Simulation summary

At the r2SCAN level, Mn7C3 (No. 62) shows a V/N of 10.2 A^3/atom. Experiment gives it a volume of 9.47 Å³/atom (diffraction).
According to r2SCAN+rVV10, beta-pyrochlore CsOs2O6 has a V/N of 14.4 A^3/atom.
At the r2SCAN level, Ga2Ge2O7 (No. 14) shows a V/N of 12.0 A^3/atom.
According to r2SCAN, titanium diphosphide (No. 62) has a V/N of 14.2 A^3/atom.
At the r2SCAN+rVV10 level, Ni11Ge2Se4 (No. 115) shows a V/N of 13.8 A^3/atom.
According to r2SCANh, La24Ga7VO48 (No. 8) has a V/N of 15.8 A^3/atom.
At the r2SCAN+rVV10 level, Y10Tl3Sb3 (No. 189) shows a V/N of 28.2 A^3/atom.
According to r2SCAN, NaCu4Al8 (No. 139) (non-spin-polarized) has a V/N of 14.9 A^3/atom.
According to r2SCAN, Sc6Sn2O (No. 164) has a V/N of 19.9 A^3/atom.
At the r2SCAN level, Y2IrO6 (No. 14) shows a V/N of 13.0 A^3/atom.
At the r2SCAN+rVV10 level, Cr4ZnGaC2 (P-6m2) shows a V/N of 11.2 A^3/atom.
According to r2SCANh, ordered Sr0.5Ca3.5Ta6O19 (No. 146) has a V/N of 13.8 A^3/atom.
At the B3LYP level, Cu8Zn15BeAl8S32 (No. 82) shows a V/N of 19.9 A^3/atom.
At the r2SCAN+rVV10 level, Ti5Sb3 (No. 193) shows a V/N of 18.8 A^3/atom. When Ti5Sb3 (Pnma) is measured, the volume is 19.00 Å³/atom (diffraction).
According to HSE06, PbTe7S8O32 (No. 1) has a V/N of 15.5 A^3/atom.
According to r2SCAN+rVV10, vanadium(V) oxide (No. 12) has a V/N of 12.3 A^3/atom. As measured, it has a volume of 12.42 Å³/atom (diffraction).
At the r2SCAN level, Ca2Cu3 (No. 63) shows a V/N of 21.1 A^3/atom.
At the r2SCAN level, Cd16Be7RhO24 (P1) shows a V/N of 12.4 A^3/atom.
According to r2SCAN, Au3SnP7 (No. 11) has a V/N of 19.4 A^3/atom.
At the HSEsol level, InAlN2 (Pna21) shows a V/N of 12.4 A^3/atom.
At the r2SCAN+rVV10 level, PbZrO4 (No. 65) shows a V/N of 13.4 A^3/atom.
According to r2SCAN+rVV10, Mg2Al2S5 (No. 164) has a V/N of 19.8 A^3/atom.
At the r2SCAN level, La4Pd5Cu2 (No. 10) shows a V/N of 22.2 A^3/atom.
According to r2SCAN, Mg8Rh4B (No. 227) has a V/N of 17.2 A^3/atom.